First-principles data

With PET-OMat-S (machine-learned potential), we obtain for In4AsP3 (Pm-3m) (+1% uniaxial strain along [110]) a lowest optical-branch frequency at the BZ center (negative for an imaginary mode) of 26.73 1/cm.
With r2SCAN-L, we obtain for Zn₂GaZr (I4/mmm) an atomic volume of 17.0 Å³/atom.
Calculations on ordered Hf₀.₅Zr₀.₅B₂ (Immm) with PBEsol yield a lowest optical-branch frequency at the BZ center (negative for an imaginary mode) of 202.3 1/cm, an electron-phonon coupling constant λ of 0.118 and an electron mean free path (EMFP) at 300 K of 49.42 nm.
With HSE12+SOC, we obtain for WCu4Al3 (P4/mmm) (remark: doubtful: it relaxed to a cell whose proportions differ from the given one's by over 8%) a calculated VBM–CBM gap of 0.00 eV.
With vdW-DF2, we obtain for W2CSi (Imm2) a density of states within about 0.2 eV of the Fermi energy of 0.250 states/eV per atom and a mean carrier speed at the Fermi energy of 4.200 10⁵ m/s.
With AM05, we obtain for SnSi₂ (I4₁/amd) (+1.6% equibiaxial strain in (110)) an E_strain of 4.531 meV/atom and a mean in-plane normal stress in the tension-positive convention of 1.847 GPa.
Calculations on FrLiHgS2 (I-4m2) with PBEsol yield an atomic volume of 25.5 Å³/atom.
With PET-OMat-S (machine-learned potential), we obtain for L12 Rh₃Nb ((111) biaxial strain, ε∥ = -3%, ε⊥ = 0) an E_strain of 55.23 meV/atom and a mean in-plane normal stress in the tension-positive convention of -21.86 GPa.
Calculations on LiBeAs (P63mc) with BEEF-vdW (remark: doubtful: the result may have an error that comes from the set-up or the analysis) yield an elastic modulus C11 of 72.22 GPa and an elastic modulus C12 of 126.3 GPa.
Calculations on Hf₃Te₂ (I4/mmm) (+4.5% uniaxial deformation along [100], cell otherwise fixed) with SCAN+rVV10 yield a density of states within about 0.2 eV of the Fermi energy of 0.493 states/eV per atom, an E_strain of 20.91 meV/atom and a σ_uniaxial (tensile > 0) of 6.122 GPa.
Calculations on AuPdBa₂P₂ (P6̄m2) (external pressure of 4 GPa) with r2SCAN yield an atomic volume of 23.8 Å³/atom.
Calculations on Ga₂NiRhBa (I4̄m2) with TM yield a density of states within about 0.2 eV of the Fermi energy of 0.403 states/eV per atom.
With r2SCAN, we obtain for alpha-copper indium diselenide (+1.6% equibiaxial strain in (110)) an atomic volume of 25.0 Å³/atom. As measured, unstrained CuInSe2 (I-42d) has a volume of 24.26 Å³/atom (diffraction).
With HSE06, we obtain for orthorhombic cadmium stannate (+2.4% [001]/[010] shear strain) a calculated VBM–CBM gap of 2.10 eV.
With PBEsol, we obtain for ordered Ga₀.₂Al₀.₈As (I4̄) (remark: without LO-TO splitting) a highest Γ-point phonon frequency of 353 1/cm.
With PET-MAD-S 1.6 (machine-learned potential), we obtain for ordered Cs₀.₅KRb₀.₅AuP (Pm) ((001) biaxial strain, ε∥ = +2%, ε⊥ = 0) a lowest optical-branch frequency at the BZ center (negative for an imaginary mode) of 35.43 1/cm.
Calculations on Na2AuCoO4 (Cm) (-0.75% biaxial strain in the (100) plane) with r2SCAN yield a frequency of the highest optical mode at Γ in the computed cell of 674.5 1/cm, a maximum atom-resolved spin moment of 1.620 μB, an E_strain of 0.527 meV/atom and a mean in-plane normal stress in the tension-positive convention of -0.828 GPa.
Calculations on cadmium orthogermanate (I4̄2m) with PBEsol yield an average electron effective mass of 0.25 m_e. Experimentally, Cd2GeO4 (amorphous) has an electron mass of 0.33 m_e.
Calculations on ordered Zn₀.₇₅Cd₀.₂₅Sn₂ (Pm3̄m) with HISS (remark: doubtful: differences from other cells or methods may come from unequal k-meshes, smearings or other settings) yield a lowest optical-branch frequency at the BZ center (negative for an imaginary mode) of 42.22 1/cm.
Calculations on MgZrIrIn (F-43m) with HSE06 yield a formation energy from the elements of -0.64 eV/atom.
With BEEF-vdW, we obtain for BiTe (Fm-3m) (on the lattice of InTe) (remark: without LO-TO splitting) a highest Γ-point phonon frequency of 113 1/cm. In experiments on BiTe (P-3m1), the highest zone-centre phonon is 128 cm⁻¹ (film, Raman at room temperature).
Calculations on Si₂CN₄ (Aea2) (-1.2% uniaxial strain parallel to [100]) with r2SCAN yield an E_strain of 0.861 meV/atom and a σ_uniaxial (tensile > 0) of -1.738 GPa.
Calculations on TaZrYO₆ (P4₂nm) with PBEsol yield an elastic modulus C13 of 137.0 GPa, an elastic modulus C33 of 430.7 GPa, an elastic modulus C44 of 76.29 GPa, a Poisson's ratio (Hill) of 0.311, a longitudinal sound velocity vl (polycrystalline) of 6.941 km s⁻¹ and a shear sound speed (polycrystalline) of 3.634 km s⁻¹.
Calculations on ordered Cs₀.₇₅Rb₁.₂₅S (Pm) with r2SCAN yield an atomic volume of 37.7 Å³/atom.
Calculations on AlGa₂N₂Sb (Cm) with HISS+SOC yield an atomic volume of 15.0 Å³/atom.
Calculations on TiNb2CN2 (I4/mmm) with r2SCAN yield an atomic volume of 10.6 Å³/atom.
Calculations on Bi₅Ti₂O₁₂ (C2/m) with HSE06 yield a formation energy from the elements of -1.69 eV/atom.
Calculations on YMg₂ (I4/mmm) with optB88-vdW yield a calculated VBM–CBM gap of 0.00 eV.
Calculations on ordered Sc₀.₂₅Ga₀.₂₅Al₀.₅N (P4̄2m) ((001) biaxial strain, ε∥ = +1.5%, ε⊥ = 0) with HSE06 yield a calculated VBM–CBM gap of 4.09 eV.
With r2SCAN, we obtain for NiSnF6 (R-3) (at 5 GPa) a lowest optical-branch frequency at the BZ center (negative for an imaginary mode) of 157.5 1/cm.
Calculations on TaLaBa₂O₆ (C2/m) (-2% equibiaxial strain in (001)) with r2SCAN yield a calculated minimum direct band gap of 4.287 eV.
Calculations on WPtSrO₆ (P312) with HSE06 yield a calculated minimum direct band gap of 3.485 eV.